compound; space group; case; measured; theory; result
WNbS4; P-6m2; -0.5% biaxial strain in the (0001) plane; -; PBE+D3(BJ); "cell parameter a 3.208 angstrom; unit-cell edge length c 12.00 angstrom; calculated density 6.285 g/cm³; average distance from each atom to its closest neighbor 2.431 angstrom; shortest Nb–neighbor distance in the first coordination shell 2.445 angstrom; distance from niobium to the furthest atom in its first coordination sphere 2.445 angstrom"
molybdenum rhenium sulfide (MoReS4); -; sheet; -; PBE; "cell parameter a 3.144 angstrom; lattice parameter b 5.564 angstrom; average distance from each atom to its closest neighbor 2.397 angstrom; vertical height h between the lowest and highest atoms 3.266 angstrom; shortest Mo–neighbor distance in the first coordination shell 2.407 angstrom; distance from molybdenum to the furthest atom in its first coordination sphere 2.465 angstrom"
iron(III) oxide; R-3c; -; Fe2O3 (α, R-3c): density 5.24 g/cm³ (mineral); PBEsol; "cell parameter a 4.691 angstrom; unit-cell edge length c 13.18 angstrom; calculated density 6.333 g/cm³; average distance from each atom to its closest neighbor 1.865 angstrom"
Hf2ZrTiO8; Cmm2; -2% uniaxial strain along [100]; -; PBE; "cell parameter a 6.663 angstrom; lattice parameter b 6.811 angstrom; unit-cell edge length c 6.403 angstrom; calculated density 7.131 g/cm³; average distance from each atom to its closest neighbor 2.018 angstrom; shortest Hf–neighbor distance in the first coordination shell 2.039 angstrom"
In5Ga3Te8; C2; -; -; PBEsol; "cell parameter a 11.60 angstrom; lattice parameter b 6.979 angstrom; unit-cell edge length c 11.70 angstrom; calculated density 6.326 g/cm³; average distance from each atom to its closest neighbor 2.812 angstrom; interaxial angle β in the conventional cell 90.30 deg"
magnesium cobalt fluoride (Mg3CoF8); Cmmm; under biaxial strain of -1% in the (100) plane; -; PBEsol; "cell parameter a 6.576 angstrom; lattice parameter b 6.503 angstrom; unit-cell edge length c 6.096 angstrom; calculated density 3.616 g/cm³; average distance from each atom to its closest neighbor 1.976 angstrom; shortest F–neighbor distance in the first coordination shell 1.958 angstrom"
Ga4Al2N3Sb3; Cm; -; -; r2SCAN; "cell parameter a 20.75 angstrom; lattice parameter b 3.205 angstrom; unit-cell edge length c 6.822 angstrom; calculated density 5.556 g/cm³; average distance from each atom to its closest neighbor 2.115 angstrom; interaxial angle β in the conventional cell 102.7 deg"
ordered Ge0.3Si0.7; Imm2; at p = 6 GPa; -; PBEsol; "cell parameter a 3.811 angstrom; lattice parameter b 3.814 angstrom; unit-cell edge length c 26.89 angstrom; calculated density 3.521 g/cm³; average distance from each atom to its closest neighbor 2.322 angstrom; shortest Si–neighbor distance in the first coordination shell 2.311 angstrom"
Co5Pd; R32; -; -; PBEsol; "cell parameter a 4.366 angstrom; unit-cell edge length c 12.15 angstrom; calculated density 9.960 g/cm³; average distance from each atom to its closest neighbor 2.477 angstrom; shortest Co–neighbor distance in the first coordination shell 2.469 angstrom; distance from cobalt to the furthest atom in its first coordination sphere 2.546 angstrom"
hafnium tantalum silicide (HfTaSi); Amm2; uniaxial strain ε = +1.5% along [010]; -; PBE; "cell parameter a 4.443 angstrom; lattice parameter b 3.578 angstrom; unit-cell edge length c 13.31 angstrom; calculated density 12.17 g/cm³; average distance from each atom to its closest neighbor 2.780 angstrom; shortest Ta–neighbor distance in the first coordination shell 2.703 angstrom"
SnSi2N4; P21/m; -; -; r2SCAN; "cell parameter a 7.962 angstrom; lattice parameter b 3.054 angstrom; unit-cell edge length c 8.095 angstrom; calculated density 4.457 g/cm³; average distance from each atom to its closest neighbor 1.767 angstrom; interaxial angle β in the conventional cell 119.0 deg"
barium bismuth oxide (Ba2Bi2O5); P21/c; -; a = 7.341, b = 7.579, c = 6.072 Å (synchrotron X-ray and neutron powder diffraction, on the paper's own axes); PBE; "cell parameter a 7.570 angstrom; lattice parameter b 7.496 angstrom; unit-cell edge length c 6.379 angstrom; calculated density 7.223 g/cm³; average distance from each atom to its closest neighbor 2.234 angstrom; interaxial angle β in the conventional cell 101.1 deg"
Si2GeO6; C2; -; -; r2SCAN; "cell parameter a 8.649 angstrom; lattice parameter b 4.903 angstrom; unit-cell edge length c 5.495 angstrom; calculated density 3.204 g/cm³; average distance from each atom to its closest neighbor 1.631 angstrom; interaxial angle β in the conventional cell 90.57 deg"
platinum germanide (Pt3Ge); C2/m; at p = 6 GPa; -; PBEsol; "cell parameter a 7.739 angstrom; lattice parameter b 7.739 angstrom; unit-cell edge length c 5.440 angstrom; calculated density 18.64 g/cm³; average distance from each atom to its closest neighbor 2.482 angstrom; shortest Ge–neighbor distance in the first coordination shell 2.436 angstrom"
Ru-Rh compound Ru5Rh; P-3m1; under biaxial strain of -1.2% in the (0001) plane; -; PBE; "cell parameter a 2.690 angstrom; unit-cell edge length c 25.98 angstrom; calculated density 12.40 g/cm³; average distance from each atom to its closest neighbor 2.646 angstrom; shortest Rh–neighbor distance in the first coordination shell 2.690 angstrom; distance from rhodium to the furthest atom in its first coordination sphere 2.705 angstrom"
barium titanium tin oxide (Ba3Ti2SnO9); Pmm2; -; -; PBEsol; "cell parameter a 4.021 angstrom; lattice parameter b 12.01 angstrom; unit-cell edge length c 4.086 angstrom; calculated density 6.483 g/cm³; average distance from each atom to its closest neighbor 2.113 angstrom; shortest Sn–neighbor distance in the first coordination shell 2.011 angstrom"